Calculated properties

C10H5Cl4NS2 (P21) by r²SCAN+rVV10 → volume 14.3 Å³/atom; vs experimental value: volume 15.28 Å³/atom (303 K, diffraction)
C11H13Cl2N3OPt (P-1) by r²SCAN+rVV10 → volume 10.6 Å³/atom
Na4SrSb2 (R-3m) by r²SCAN+rVV10 → volume 29.4 Å³/atom
Hf6N (P-31c) by r²SCAN → volume 19.6 Å³/atom